- Ga4PAs3 (#160), substitutional Zn on the Ga site (ZnGa) (site 1 of 4), x_Zn = 25%: LAK calculated largest gap near EF 1.173 eV, calculated highest occupied to lowest unoccupied eigenvalue gap 0.000 eV; vs experiment: Ga4PAs3 (alloy, F-43m): band gap 1.72 eV (film, photoluminescence)
- Mg6ZnS7 (R-3m), neutral S vacancy (site 3 of 4), 42-atom cell: LDA calculated largest gap near EF 0.481 eV, calculated highest occupied to lowest unoccupied eigenvalue gap 0.465 eV
- 2H-SnS2, neutral S-on-Sn antisite defect (SSn), +1% biaxial strain in the (0001) plane, 27-atom supercell: LDA calculated largest gap near EF 0.701 eV, calculated highest occupied to lowest unoccupied eigenvalue gap 0.701 eV; vs experiment: SnS2 (P-3m1): band gap 2.22 eV (single crystal, n-type, grown by chlorine vapor transport)
- Ti6Si6C11As (#8), near configuration: PBEsol calculated largest gap near EF 0.725 eV, calculated highest occupied to lowest unoccupied eigenvalue gap 0.058 eV
- Al4As3Sb (#160), substitutional P on the As site (PAs) (site 2 of 3), 1 in every 12 substituted: HSE03 calculated largest gap near EF 1.143 eV, calculated highest occupied to lowest unoccupied eigenvalue gap 1.143 eV
- CdZnW2O8 (P2): PBE0@PBE calculated largest gap near EF 5.370 eV, calculated highest occupied to lowest unoccupied eigenvalue gap 5.370 eV
- Cd2SbPS6, freestanding sheet: RPBE calculated largest gap near EF 1.571 eV, calculated highest occupied to lowest unoccupied eigenvalue gap 1.571 eV
- CdZn5O6 (P3m1), neutral Cd vacancy, 48-atom cell: r²SCAN (remark: doubtful: the moment doesn't fit the electron count, so bands are partly filled on this k-mesh) calculated largest gap near EF 0.404 eV, calculated highest occupied to lowest unoccupied eigenvalue gap 0.000 eV
- In4Ga3AlN8 (#8): PBEsol calculated largest gap near EF 0.549 eV, calculated highest occupied to lowest unoccupied eigenvalue gap 0.549 eV
- Zn3Al2SnO8 (Cm), Ga substituting for Al (site 2 of 2), 1 in 4: PBE0 calculated largest gap near EF 4.157 eV, calculated highest occupied to lowest unoccupied eigenvalue gap 4.157 eV
- MgZnO2 (#8): HSE06 calculated largest gap near EF 3.789 eV, calculated highest occupied to lowest unoccupied eigenvalue gap 3.789 eV; vs experiment: Mg0.5Zn0.5O (alloy): band gap 4.5 eV (film)
- Ge7Si3 (Cm): LDA calculated largest gap near EF 0.566 eV, calculated highest occupied to lowest unoccupied eigenvalue gap 0.566 eV
- PbCdSSe (#160), neutral Se-on-S antisite defect (SeS), calculated in a cell of 28 atoms: PBE calculated largest gap near EF 0.603 eV, calculated highest occupied to lowest unoccupied eigenvalue gap 0.603 eV
- MnS (#166), substitutional Cd on the Mn site (CdMn), 1 in every 14 substituted: r²SCAN0 calculated largest gap near EF 3.911 eV, calculated highest occupied to lowest unoccupied eigenvalue gap 3.911 eV, net spin magnetisation per cell 5 μ_B, largest on-site spin moment 4.459 μ_B
- stishovite (SiO2) (P42/mnm), F substituting for O, 1 in 16: PBEsol calculated largest gap near EF 4.224 eV, calculated highest occupied to lowest unoccupied eigenvalue gap 0.000 eV; vs experiment: undoped SiO2 (P42/mnm): optical gap 8.75 eV (single crystal, 290 K, optical absorption threshold)
- HfTi3O8 (#6): HSE03 calculated largest gap near EF 4.223 eV, calculated highest occupied to lowest unoccupied eigenvalue gap 4.223 eV
- GeSiO4 (P-421m), neutral Si vacancy, 24-atom cell: PBEsol (remark: doubtful: the moment doesn't fit the electron count, so bands are partly filled on this k-mesh) calculated largest gap near EF 2.821 eV, calculated highest occupied to lowest unoccupied eigenvalue gap 0.000 eV
- Mg4ZnO5 (#12), substitutional Ag on the Mg site (AgMg) (site 1 of 2), 1 in every 12 substituted: HSE06@PBE calculated largest gap near EF 2.181 eV, calculated highest occupied to lowest unoccupied eigenvalue gap 1.547 eV, net spin magnetisation per cell 1 μ_B, largest on-site spin moment 0.403 μ_B
- HfO2 (Pca21), neutral H interstitial, 24-atom cell: PBEsol calculated largest gap near EF 4.212 eV, calculated highest occupied to lowest unoccupied eigenvalue gap 0.000 eV; vs experiment: undoped HfO2 (phase not stated): band gap 6.0 eV
- MoTe4Br (P-1): LDA calculated largest gap near EF 0.801 eV, calculated highest occupied to lowest unoccupied eigenvalue gap 0.801 eV
- Li2CdSnS4 (#31): HSE06@PBE calculated largest gap near EF 2.877 eV, calculated highest occupied to lowest unoccupied eigenvalue gap 2.877 eV; vs experiment: band gap 3.26 eV (orthorhombic)
- Cs2LiGaF6 (#164): PBEsol+D3(BJ) calculated largest gap near EF 6.401 eV, calculated highest occupied to lowest unoccupied eigenvalue gap 6.401 eV
- In2GaAlO6 (P-6m2), neutral O vacancy (next to 3 Al), 30-atom cell: HSE06@PBE calculated largest gap near EF 2.039 eV, calculated highest occupied to lowest unoccupied eigenvalue gap 0.857 eV
- Hg2ZnSe3 (C2), Al substituting for Zn, 25% Al: r²SCAN calculated largest gap near EF 0.472 eV, calculated highest occupied to lowest unoccupied eigenvalue gap 0.000 eV